With DFT (LDA), we obtain for SnHg2ZnTe4 (R3m) a calculated smallest valence-to-conduction band gap at the same k-point of 0.526 eV.
Calculations on Cs4Pb4I3Cl9 (Pm) (+1% biaxial strain in the (100) plane) with M05-2X yield a calculated smallest valence-to-conduction band gap at the same k-point of 5.966 eV.
With DFT-r2SCAN, we obtain for Li2CaMgI6 (#146) a calculated energy band gap of 4.01 eV.
Calculations on CuGePS (#160) (+3% shear strain between [0001] and [1-100]) with DFT-HSE06 yield a ΔE vs. the undeformed cell of 2.224 meV per atom and a τ of 1.246 GPa.
With DFT-PBEsol, we obtain for chalcopyrite copper aluminum ditelluride (-2.25% uniaxial strain along [001], other dimensions held) a calculated energy band gap of 1.24 eV. Experiment gives unstrained CuAlTe2 (I-42d) a band gap of 2.06 eV.
Calculations on Ta3Pt2Ni (#11) with DFT-r2SCAN yield a compression modulus of 238 GPa.
Calculations on Co2HfZr2S8 (#12) (on the lattice of Mn2HfZr2S8) with OFR2 yield a net magnetic moment μ of 0.17 Bohr magnetons per atom.
With PET-OMAD-S (machine-learned potential), we obtain for Zn4C (#221) (remark: without LO-TO splitting) a highest optical phonon frequency at Γ of 513 cm^-1.
With DFT-PBEsol, we obtain for Ge6SnSi3C6 (#6) (+2% biaxial strain in the (001) plane, other dimensions held) (remark: doubtful: two programs disagree under PBEsol) a ΔE vs. the undeformed cell of 12.26 meV per atom.
Calculations on Cs2KHS2O8 (C2/m) with WC (remark: doubtful: it includes the strain energy of another functional's geometry) yield a heat of formation of -1.78 eV per atom.
Calculations on Pt5TiGe3 (#38) with DFT-PBEsol yield a mean atomic volume of 15.6 A^3/atom.
With DFT-PBEsol, we obtain for IrCuO4 (#109) an a-axis length of 6.235 Å, a lattice parameter c of 6.237 Å, a density of 8.758 g/cm^3 and a mean nearest-neighbor separation of 1.886 Å.